DFT results

1. cubic BeCd₃Se₄ [P4̄3m]: derived from a search for surface states (r²SCAN+rVV10) semi-local surface gap normalised to the bulk value, E_g,surf/E_g,bulk 96 %
2. rhombohedral TmNaTe₂ [R3̄m], (101̄4) face: r²SCAN+rVV10 specific surface energy 0.46 J/m2
3. orthorhombic VTa₂B₄ [Immm], (017) face: GGA-PBEsol work function 4.34 eV
4. HgIn2Te [R-3m], neutral Hg vacancy, Hg-rich: r²SCAN+rVV10 formation energy 0.83 eV
5. triclinic Pb₁₁Cs₁₂GeBr₂₄Cl₁₂ [P1]: r²SCAN shear modulus G 7 GPa, tensile modulus 19 GPa
6. cubic TiCa₆O₈ [Fm3̄m]: HSE calculated lowest direct bandgap 5.25 eV, ρ_calc 3.31 g/cc, E_hull (compound itself excluded from the hull) 19 meV atom⁻¹
7. monoclinic ordered Bi₂Te₁.₅S₁.₅ [Cm]: optB86b-vdW total magnetic moment per atom 0.00 μB/atom
8. tetragonal Al₈FeHo₂ [P4/mmm]: r²SCAN (remark: 4f moments left out) maximum local magnetic moment 1.66 Bohr magnetons, magnetization 0.00 T, magnitude of the spin polarization at the Fermi level 0.00 %, energy advantage of parallel spin alignment over the best alternative arrangement -111 meV per magnetic atom
9. BaMgO2 [P3121]: G0W0 from r²SCAN calculated E_g,dir − E_g (G0W0, no excitonic effects) 0.11 eV
10. monoclinic Mo₂Ta₂C₃ [C2/m]: r²SCAN bulk modulus K 247 GPa
11. Sn3O4 [P21/c]: HSE calculated bandgap energy 2.49 eV [experiment: Sn3O4 (P21/c): band gap 2.61 eV (nanostructure, diffuse reflectance)]
12. rhombohedral Mo₂O₃ [R3̄c], neutral molybdenum vacancy defect, molybdenum-rich environment: r²SCAN+U formation energy 2.86 eV
13. Zn2AuAlS4 [I-42m]: GGA-PBEsol bulk modulus K 82 GPa
14. tetragonal NbSe₄ [P4/mcc]: r²SCAN+rVV10 volume 22.4 Å³ per atom
15. orthorhombic Ir₅Sc₆Li [Immm]: r²SCAN shear modulus G 71 GPa, tensile modulus 184 GPa
16. trigonal Nb₂HfC₃ [P3̄m1], neutral carbon vacancy defect, carbon-rich environment: r²SCAN formation energy 0.33 eV